Simulation summary

1. diamond-cubic germanium: r2SCAN calculated bandgap energy 0.31 eV
2. HfTiSi2 (Pmc21), +1% biaxial strain in the (001) plane: PBE mean density of states in a window of roughly ±0.2 eV centred on E_F 0.279 states/eV per atom, strain energy per atom 2.588 meV atom⁻¹, mean in-plane stress σ_∥ (positive = tensile) 2.589 GPa
3. La4MgOP4 (P-43m): MACE-MPA-0 (machine-learned potential) lowest optical-branch frequency at the BZ center (negative for an imaginary mode) 49.61 cm^-1
4. zinc-blende SiGe (F-43m): PET-OMat-S (machine-learned potential) modulus of rigidity (Hill average) 53.24 GPa, Hill Young's modulus E_H 128.3 GPa, elastic modulus C11 125.0 GPa, elastic modulus C12 46.10 GPa, elastic modulus C44 65.08 GPa
5. C2Mo3 (P63/mmc): r2SCAN lattice parameter a 3.095 Å, lattice parameter c 14.69 Å, ρ 8.500 g cm⁻³, average nearest-neighbor distance ⟨d_NN⟩ 2.103 Å; vs expt.: a = 3.01 Å (η, hexagonal)
6. antifluorite magnesium stannide (Fm-3m), at 4.5 GPa: r2SCAN lattice parameter a 6.570 Å, ρ 3.920 g cm⁻³, average nearest-neighbor distance ⟨d_NN⟩ 2.845 Å, shortest Mg–neighbor distance in the first coordination shell 2.845 Å, maximum first-shell bond length around magnesium 2.845 Å, relative volume change -7.827 %; vs expt.: Mg2Sn (CaF2 type, Fm-3m) at ambient pressure: a = 6.78 Å; Mg2Sn (antifluorite, Fm-3m) at ambient pressure: density = 3.53 g/cm³
7. GaLuO3 (P63/mmc), on the lattice of LuAlO3: HSE06@PBE calculated min. direct gap 5.098 eV
8. Cd2SSe (P3m1), +1% biaxial strain in the (0001) plane: PBE+D4 calculated bandgap energy 0.61 eV
9. PtSe2Te2V (P2/m): HSEsol net magnetization 0.32 μB/atom
10. Sr2TiNbO6 (P4/mmm), +0.75% shear strain between [110] and [001]: PBEsol calculated bandgap energy 0.00 eV
11. Mn2ZrTiO6 (R3): revPBE (remark: doubtful: it includes the strain energy of another functional's geometry) ΔH_f -2.27 eV/atom
12. M-yttrium tantalate (C2/c): MACE-MPA-0 (machine-learned potential) average volume per atom 12.7 Å³/atom; vs expt.: YTaO4 (P2/c): volume = 12.25 Å³/atom (diffraction)
13. LaYO3 (P3m1), +3% biaxial strain in the (0001) plane: PBEsol average volume per atom 15.0 Å³/atom
14. Pb2BiNbO6 (Pmm2): HSE06@PBE calculated bandgap energy 2.30 eV
15. AsCu3Se4 (I-42m): r2SCAN mean density of states in a window of roughly ±0.2 eV centred on E_F 0.342 states/eV per atom
16. Cd3SeTe2 (Imm2): PBEsol maximum first-shell bond length around cadmium 2.803 Å